vdW-DF3-opt2 run on 1T'-MoTe2 finished: formation energy per atom = -0.24 eV per atom; vs experiment: formation enthalpy -84 kJ/mol, or -0.2902 eV/atom (powder, 298.15 K, quoted from O'Hare and Hope)
DFT (r2SCAN) run on RbNaZn3O4 in Cm finished: formation energy per atom = -1.57 eV per atom
DFT (r2SCAN) run on orthorhombic Ba7TiN6 in Pbcn finished: formation energy per atom = -0.88 eV per atom
DFT (r2SCAN) run on tetragonal LaMg12 in I4/mmm finished: formation energy per atom = -0.07 eV per atom
r²SCAN+rVV10 run on orthorhombic Ga2AlN3 in Imm2 finished: formation energy per atom = -1.01 eV per atom
r²SCANh run on majindeite (Mg2Mo3O8) finished: formation energy per atom = -2.42 eV per atom
DFT (r2SCAN) run on tetragonal MnCo2Al4 in I4/mmm finished: formation energy per atom = -0.41 eV per atom
r²SCAN+U run on Na2CuFeO4 in P2/m finished: formation energy per atom = -1.44 eV per atom
r²SCAN+U+rVV10 run on CdMn2Cl6 in P-31m finished: formation energy per atom = -1.54 eV per atom
r²SCAN+U run on γ-NaFeO2 finished: formation energy per atom = -1.79 eV per atom; vs experiment: Na2Fe2O4 (phase not stated): formation enthalpy -1330.5 kJ/mol (298 K)
DFT (r2SCAN) run on cubic TiCo7 in Fm-3m finished: formation energy per atom = -0.05 eV per atom
vdW-DF-cx run on rhombohedral Ca2N in R-3m finished: formation energy per atom = -0.89 eV per atom